DFT results

HSE06 predicts that Zn2CaN2 [P-3m1, trigonal] has a calculated least direct gap of 1.87 eV, a density of 5.36 g/cm³ and an energy above competing phases of -51 meV/atom. In the lab, Zn2CaN2 (P-3m1) shows a band gap of 1.98 eV (trigonal, isostructural to CaMg2N2, ceramic, 10 K, photoluminescence).
HSE06 gives ZnDyCsTe3 [Cmcm, orthorhombic] (remark: 4f levels left out) a calculated least direct gap of 2.09 eV. In experiments on it, the band gap is 2.12 eV (orthorhombic, approximate).
HSE06 gives ordered Mg0.5Hg0.5Te0.5Se0.5 [R3m, rhombohedral] a calculated least direct gap of 1.04 eV and a calculated band gap with spin-orbit coupling of 0.74 eV.
r²SCAN predicts that Al2MgGeN4 [I-42m, tetragonal] has a calculated least direct gap of 3.95 eV.
HSE06 predicts that SnZrSe4 [P-3m1, trigonal] has a calculated least direct gap of 1.65 eV.
HSE06 predicts that BaGaIO6 [P312] has a calculated least direct gap of 4.68 eV, a calculated band gap with spin-orbit coupling of 4.59 eV, a density of 5.34 g/cm³ and an energy above competing phases of -49 meV/atom.
r2SCAN+rVV10 gives CdAsP [C2, monoclinic] a calculated least direct gap of 1.39 eV.
r2SCANh gives Ta2Ba2O7 [Cmcm, orthorhombic] a calculated least direct gap of 4.30 eV, a density of 7.68 g/cm³ and an energy above competing phases of 14 meV/atom.
HSE06 predicts that matlockite-type samarium oxide chloride (remark: 4f levels left out) has a calculated least direct gap of 6.20 eV.
HSE06 gives BaSr2O3 [P-3m1] a calculated least direct gap of 4.15 eV and a calculated band gap with spin-orbit coupling of 4.10 eV.
PBE0 gives SnZrKF7 [Pmna, orthorhombic] a calculated least direct gap of 6.43 eV, a calculated band gap with spin-orbit coupling of 6.17 eV, a density of 4.00 g/cm³ and an energy above competing phases of -8 meV/atom.
HSE06 gives BeZn2O3 [Imm2, orthorhombic] a calculated least direct gap of 3.56 eV.
r2SCAN+U gives V3O5 [P2/c] a calculated least direct gap of 0.62 eV. In experiments on V3O5 (P2/c), the optical gap is 0.62 eV (298 K).
HSE06+D3 predicts that HgC4F6 [P-1, triclinic] has a calculated least direct gap of 5.21 eV, a density of 3.66 g/cm³ and an energy above competing phases of 525 meV/atom.
HSE06 predicts that Rb2Nb3Cl9 [C2/m] has a calculated least direct gap of 1.59 eV.
rev-vdW-DF2 gives rock-salt PbSe [Fm-3m] (no spin) a calculated least direct gap of 0.34 eV. In the lab, PbSe (rocksalt, Fm-3m) shows a smallest direct gap of 0.29 eV (300 K).